Computed values

Compound  Symmetry  System  Functional  Remark  Result  observed
Cd2 Mg1 S3  P63mc  -  PBEsol  without LO-TO splitting  highest optical phonon frequency at Γ 377 cm-1  -
As2 Se1 Te1 Zr2  Imm2  -  PBEsol  -  volume 21.1 Å³ per atom  -
zinc-blende ZnO  -  -  rigid-ion Morse (force field)  without LO-TO splitting  highest optical phonon frequency at Γ 472 cm-1  ZnO (P63mc): highest zone-centre phonon 551.7 cm⁻¹ (single crystal, 10 K, inelastic neutron scattering)
Ge2 Hf3 Si1 Zr3  P-62m  -  r2SCAN  -  ΔHf -0.80 eV/atom  -
Ga1 In3 P3 Sb1  Pmm2  -  PBEsol  -  ΔHf -0.16 eV/atom  -
H1 Na1 Se1 Zn1  R-3m  -  HSE06  -  calculated smallest direct gap 3.296 eV  -
Ga1 Pt7  Fm-3m  -  HSEsol  -  calculated band-gap energy 0.00 eV  -
Bi1 F1 K2 O3  I4mm  -  HSE06  -  calculated band-gap energy 1.17 eV  -
BaCaZnTe3  Cmcm  -  HSE06  -  volume 33.8 Å³ per atom  -
Co2 Cu1 Nb3  P-3m1  under uniaxial strain of +2% in the [11-20] direction, other dimensions fixed  HSE06  -  near-Fermi-level density of states (DOS, window half-width ≈ 0.2 eV) 0.611 states/eV per atom; strain energy per atom 5.648 meV atom⁻¹; σ_uniaxial (tensile > 0) 6.021 GPa  -
As2 Mg1 Si1  Cm  -  PET-MAD-S 1.6 (machine-learned potential)  -  frequency of the lowest Γ-point optical mode (negative values denote imaginary frequencies) 47.70 cm-1  -
Al1 B2 N2 P1  I-4m2  under 20 GPa  PET-OMat-S (machine-learned potential)  -  volume 8.7 Å³ per atom  -